Calculated properties

We ran LDA on SnSi2C3 [Imm2] and found that its conduction-band effective mass is 0.29 m_0.

We ran HSE06+D3(BJ)-ATM on the baddeleyite-type titania (001) surface (t_film = 10.0 Å) and found that its computed energy band gap is 4.3 eV. As measured, bulk TiO2 (anatase, I41/amd) has a band gap of 3.3 eV (powder, UV-vis diffuse reflectance).

When the (11-20) surface of Mg3ZnO4 [R-3m] (6.0 Å film) is calculated with PBEsol, the IP is 4.8 eV.

When ordered Mg0.5Zn0.5O [P3m1] is calculated with vdW-DF2, the G_Hill is 48.26 GPa, the Hill-averaged Young's modulus is 126.9 GPa, the elastic constant C11 is 177.0 GPa, the elastic constant C12 is 84.79 GPa, the elastic constant C13 is 80.86 GPa and the elastic constant C33 is 178.9 GPa.

When a 2D sheet of BiSbTe3 [R3m] (3-layer stack) is calculated with r2SCAN+rVV10, the computed minimum direct band gap is 0.462 eV.

When Pt on the Fe site in Co4Al3Fe [Im-3m] (site fraction 1/4) is calculated with PBE, the unit-cell parameter a is 5.726 angstrom, the average distance from the impurity site to the 8 nearest atoms is 2.549 angstrom and the relative change in volume per atom is 1.461 %.

We ran revPBE on Si2GeC [P-4m2] and found that its near-Fermi-level density of states (DOS, window half-width ≈ 0.4 eV) is 0.173 states/eV per atom.

We ran vdW-DF-cx on the FeIrAl2 (110) surface [Fm-3m] (t_film = 8.3 Å) and found that its magnetic moment per atom is 0.3 μB/atom.

When ordered Hf1.5Zr1.5CN2 [Pm] is calculated with PET-OMat-S (machine-learned potential), the vt (polycrystal) is 3.854 km s⁻¹ and the Debye temperature derived from elastic moduli is 552.4 K.

We ran r²SCAN on the 2H-carborundum (11-20) surface [P63mc] (9.2 Å slab, dangling bonds saturated with H) and found that its IP is 5.3 eV.

We ran PBE+D3(BJ) on a 2D sheet of As2SSe2 [Cm] (2-layer stack) and found that its computed minimum direct band gap is 0.927 eV.

When a neutral Sn antisite on the Si site in ordered MgSn0.5Si0.5N2 [I-4] (pure-element reservoirs, 40-atom supercell) is calculated with MACE-MPA-0 (machine-learned potential), the formation enthalpy is 3.6 eV.

When Hg4ZnSe5 [Cm] is calculated with PBEsol, the unit-cell parameter a is 7.394 angstrom, the b-axis length is 4.269 angstrom and the cell length c is 17.69 angstrom.

When Ge substituting for In (site 1 of 2) in AgCuIn2Te4 [I-4] (1 in 8) is calculated with MACE-MPA-0 (machine-learned potential), the ΔE_sub is 1.0 eV.

When a neutral Th antisite on the Al site (12-fold site) in ThCr4Al8 [I4/mmm] (supercell of 26 atoms) is calculated with PBEsol, the mean radial displacement of the defect's first coordination shell (positive outward) is 0.082 angstrom and the largest displacement of a host atom is 0.244 angstrom.

We ran RPBE on the Ru2Ir (100) surface [Immm] (t_film = 9.5 Å) and found that its work function is 4.1 eV.

When a neutral vacant Te site (next to 1 Bi and 2 Sb) in a sheet of BiSbSeTe2 (supercell of 20 atoms) is calculated with PBE (remark: doubtful), the IP is 4.8 eV.

When Mn substituting for Co in Co2NiSi6 [P-3m1] (12.5% Mn) is calculated with PBE, the near-Fermi-level density of states (DOS, window half-width ≈ 0.4 eV) is 0.315 states/eV per atom and the spin polarization near the Fermi level is -3.94 %.

When the (100) surface of ZrO2 [Pca21] (5.3 Å film) is calculated with HSE06@PBE, the computed minimum direct band gap is 5.663 eV. As measured, bulk ZrO2 (monoclinic, P21/c) has a smallest direct gap of 5.3 eV (electron energy loss spectroscopy).

We ran r2SCAN+D3(BJ) on a sheet of In6Te3SeS2 (remark: doubtful: it includes the strain energy of another functional's geometry) and found that its formation energy is -0.5 eV/atom.

When TiP-type zirconium monoarsenide [P63/mmc] is calculated with PBE, the near-Fermi-level density of states (DOS, window half-width ≈ 0.4 eV) is 0.364 states/eV per atom.

We ran EAM (force field) on CoPt2Ni2 [Imm2] (remark: without LO-TO splitting) and found that its maximum zone-center phonon frequency (no LO-TO splitting) is 270 cm⁻¹.

When N on the O site (site 1 of 4) in ordered Hf0.5Zr0.5SiO4 [P-4m2] (6.25% N substitution) is calculated with r²SCAN, the unit-cell parameter a is 3.715 angstrom, the cell length c is 9.846 angstrom, the average distance from the impurity site to the 2 nearest atoms is 1.914 angstrom and the relative change in volume per atom is 0.273 %.

When F on the N site (site 2 of 4) in TaNb6N7 [P-6m2] (4.76% F substitution) is calculated with PBE, the unit-cell parameter a is 2.961 angstrom, the cell length c is 20.33 angstrom, the average distance from the impurity site to the 6 nearest atoms is 2.341 angstrom and the relative change in volume per atom is 0.835 %.